RbBaAs [P4/nmm, No. 129]
functional: r2SCAN
cell volume per atom: 44 Å^3/atom

Ga2AlN2P [Imm2, No. 44], under biaxial strain of +2.4% in the (001) plane
functional: r2SCAN
ΔE vs. the undeformed cell: 9.829 meV per atom
average in-plane stress (σ_xx + σ_yy)/2 (tensile > 0): 4.715 GPa

hexagonal close-packed lead
functional: r²SCAN+D3(BJ)
density of states within about 0.2 eV of the Fermi energy: 0.529 states/eV per atom
Fermi-surface average of v_F: 12.14 10⁵ m/s

Sn2PtS6 [P-31m, No. 162]
functional: DD-RSH-CAM
calculated VBM–CBM gap: 2.6 eV

In4GaAlN6 [P3m1, No. 156]
functional: SCAN+rVV10
electron effective mass m*: 0.08 m_0

In2BiTe [R-3m, No. 166]
functional: r2SCAN
density of states within about 0.2 eV of the Fermi energy: 0.362 states/eV per atom
Fermi-surface average of v_F: 9.474 10⁵ m/s
G_Hill: 20.71 GPa
Young's modulus (Voigt–Reuss–Hill average): 54.20 GPa
c11: 72.83 GPa
c12: 31.32 GPa

ordered Sr1.5Ca0.5Zn [P4/mmm, No. 123]
functional: LDA
density of states within about 0.2 eV of the Fermi energy: 0.785 states/eV per atom

CuHf2P3 [P-4m2, No. 115]
functional: r2SCAN
lowest zone-center optical phonon frequency (negative if imaginary): 60.59 cm^-1

V2CuCS2 [P3m1, No. 156]
functional: PBEsol
c33: 331.1 GPa
c44: 80.68 GPa
direction-averaged Drude plasma frequency: 3.277 eV
ab-plane unscreened plasma frequency: 3.781 eV
ω_p ∥ c: 1.905 eV
bulk resistivity × MFP, directional mean: 15.58 10⁻¹⁶ Ω m²

LiZn2GaAl [I-4m2]
functional: HISS
cell volume per atom: 18 Å^3/atom

Hf2CSb [R-3m, No. 166]
functional: HSE06
density of states within about 0.2 eV of the Fermi energy: 0.396 states/eV per atom
Fermi-surface average of v_F: 6.368 10⁵ m/s

Sb2SnSe5 [P1, No. 1]
functional: GW (G0W0@HSE06)
calculated VBM–CBM gap: 2.5 eV

Ca2LaTaO6 [C2/m, No. 12], shear strain of +3.38% between the [100] and [010] directions
functional: MACE-MPA-0 (machine-learned potential)
ΔE vs. the undeformed cell: 1.037 meV per atom
σ_shear: 0.682 GPa

ZrAgAl2 [P4/mmm]
functional: PET-MAD-S 1.6 (machine-learned potential)
remark: without LO-TO splitting
highest optical phonon frequency at Γ: 308 cm^-1

ZrCo2Sn [I4/mmm, No. 139]
functional: PBEsol
cell volume per atom: 15 Å^3/atom
experimental value: ZrCo2Sn (Fm-3m): volume 15.13 Å³/atom (diffraction)

NbNi2Si2 [I4/mmm, No. 139]
functional: PBEsol
ρ(300 K): 28 uOhm cm

Sn4HgPbS2Te4 [Cm, No. 8]
functional: PBEsol
G_Hill: 14.93 GPa
Young's modulus (Voigt–Reuss–Hill average): 37.70 GPa
Poisson's ratio (Hill): 0.262
longitudinal wave speed c_L in a polycrystal: 2.586 km s⁻¹
transverse wave speed c_T in a polycrystalline solid: 1.468 km s⁻¹

LaAu2AgGa2 [P-3m1]
functional: MACE-MPA-0 (machine-learned potential)
c44: 22.21 GPa
Poisson's ratio (Hill): 0.353
longitudinal wave speed c_L in a polycrystal: 3.332 km s⁻¹
transverse wave speed c_T in a polycrystalline solid: 1.586 km s⁻¹
θ_D from the mean sound velocity: 192.8 K

YMgNS [R-3m]
functional: HSE06+D3(BJ)
electron effective mass m*: 0.50 m_0

Sr2ZnGa3 [Cm, No. 8]
functional: vdW-DF-cx
remark: doubtful: it includes the strain energy of another functional's geometry
E_f: -0.5 eV per atom

Ta2WAl3 [R-3m, No. 166]
functional: LDA
calculated VBM–CBM gap: 0.0 eV

Ti3Nb2Cu [P4/mmm, No. 123]
functional: r2SCAN
cell volume per atom: 16 Å^3/atom

ZrNiCu4 [F-43m]
functional: PET-OMat-S (machine-learned potential)
cell volume per atom: 13 Å^3/atom

ordered YCl1.5I1.5 [P-6, No. 174]
functional: PBEsol
remark: without LO-TO splitting
highest optical phonon frequency at Γ: 245 cm^-1